According to HSE06+D3, orthorhombic La4FeSb2Se10 in #57 (remark: D3 may have made this false) has a computed minimum direct band gap of 1.73 eV.

According to rVV10, Heusler Pd2MnSn has an a of 6.464 Å. As measured, Pd2MnSn (Fm-3m) has a = 6.38 Å (L21, 298 K).

According to DFT-PBEsol, cubic CoPt3 in #221 has a bulk modulus B of 266 GPa.

At the PBE+U level, cubic Ni2SiO4 in #227 shows a C33 of 319 GPa, a C44 of 98.5 GPa and a C66 of 98.5 GPa. Measurements on it find a C44 of 106 GPa (spinel, single crystal, 298 K).

At the PET-MAD (a learned potential that was trained on r²SCAN), at its own relaxed structure and not DFT's level, orthorhombic SbO2 in #33 shows a ΔHf of -1.47 eV/atom. As measured, it has a formation enthalpy of -214 kcal/mol for Sb2O4, or -1.55 eV/atom (orthorhombic, 298 K).

According to SCAN, cubic Rh in #225 has an a of 3.786 Å. In the lab, Rh (Fm-3m) shows a = 3.803 Å (296 K, X-ray diffraction).

According to DFT-PBE, calcite-type FeBO3 in R-3c has an atomic volume of 9.2 Å3/atom. In the lab, FeBO3 (R-3c) shows a volume of 8.95 Å³/atom (diffraction).

According to r²SCAN+rVV10, LiSrAl3N4 in P-1 has an a of 5.825 Å, a b-axis lattice constant of 7.457 Å, a cell length c of 9.899 Å, an α of 83.59 °, a lattice angle β of 76.82 ° and a unit-cell parameter γ of 79.58 °.

At the B3LYP level, Cu2SnS3 in Cc shows an a of 6.802 Å, a b-axis lattice constant of 11.802 Å, a cell length c of 6.817 Å and a lattice angle β of 109.37 °. In the lab, Cu2SnS3 (Cc) shows a = 6.66, b = 11.54, c = 6.66 Å (powder, XRD, on the paper's own axes).

At the revPBE level, CsCl-type CsI shows a bulk modulus B of 7 GPa. Experimentally, it has a bulk modulus of 12.6 GPa (adiabatic).

At the DFT-PBEsol level, calcite-type VBO3 shows a total magnetic moment per atom of 0.40 μB per atom. When it is measured, the net moment is 0.362 μB/atom (from static magnetisation).

According to HSE06+D3, D-type Er2S3 (remark: 4f levels left out) has a computed minimum direct band gap of 2.18 eV. In experiments on Er2S3 (P21/m), the band gap is 2.58 eV (monoclinic, single crystal).